{"compound": "wurtzite ZnTe", "system": "+0.5% (0001) biaxial strain", "method": "GGA-PBE", "calculated smallest direct gap [eV]": 1.079, "experimental value": "ZnTe (P63mc): band gap = 2.3 eV (nanostructure, micro-photoluminescence of single nanowires at room temperature)"}
{"compound": "CdHgSeTe", "space_group": "R3m", "system": "constrained to the HgZnSeTe lattice", "method": "GGA-PBE", "remark": "doubtful", "shear modulus (Hill average) [GPa]": 8.66, "Young's modulus (Hill average) [GPa]": 24.81, "elastic constant C11 [GPa]": 77.87, "elastic constant C12 [GPa]": 55.93, "elastic constant C13 [GPa]": 50.36, "elastic constant C33 [GPa]": 85.50}
{"compound": "TiHf3B4", "space_group": "Cmmm", "method": "r²SCAN", "volume [Å³/atom]": 13}
{"compound": "Bi2Na2Te3Se", "space_group": "Imm2", "method": "SCAN", "remark": "doubtful: it includes the strain energy of another functional's geometry", "formation energy [eV/atom]": -0.5}
{"compound": "TiAl4C4", "space_group": "P-3m1", "method": "GGA-PBE", "volume [Å³/atom]": 11}
{"compound": "InAl3", "space_group": "I4/mmm", "system": "+1% (001) biaxial strain", "method": "PET-OMat-S (machine-learned potential)", "lowest optical phonon at the zone centre (negative if imaginary) [cm⁻¹]": 123.6}
{"compound": "AuSbTe2O8", "space_group": "P2", "method": "LAK", "calculated band gap [eV]": 1.1}
{"compound": "Cd2Cs2Sb2SeS5", "space_group": "Cm", "method": "PBE+D3(BJ)", "remark": "doubtful: it includes the strain energy of another functional's geometry", "formation energy [eV/atom]": -0.7}
{"compound": "In4AuNi6Pd", "space_group": "Pmm2", "method": "PW91", "density of states within about 0.4 eV of the Fermi level [states/eV per atom]": 0.759}
{"compound": "fct PtCo", "system": "spin-paired calculation", "method": "r²SCAN", "density of states within about 0.4 eV of the Fermi level [states/eV per atom]": 2.064}
{"compound": "AlSc4YN6", "space_group": "P4mm", "system": "+2% (001) biaxial strain", "method": "MACE-MPA-0 (machine-learned potential)", "volume [Å³/atom]": 12}
{"compound": "W3NbS6Se2", "space_group": "P3m1", "method": "GFN1-xTB (tight binding)", "density of states within about 0.4 eV of the Fermi level [states/eV per atom]": 0.289}
{"compound": "PtS2", "system": "two-dimensional (2D) nanosheet, constrained to the PtSe2 lattice", "method": "GGA-PBEsol", "electron affinity [eV]": 4.8}
{"compound": "BiSbS3", "system": "two-dimensional (2D) nanosheet, constrained to the BiSbSe3 lattice", "method": "WC", "remark": "doubtful", "ionization potential [eV]": 6.2}
{"compound": "Ge", "space_group": "Cmcm", "method": "CHGNet 0.3.0 (machine-learned potential)", "volume [Å³/atom]": 26, "experimental value": "Ge (Fd-3m): volume = 22.63 Å³/atom (diffraction)"}
{"compound": "Cu2HfSc", "space_group": "P4/mmm", "system": "+1% [100] uniaxial strain", "method": "GGA-PBEsol", "remark": "without LO-TO splitting", "highest zone-center phonon [cm-1]": 221}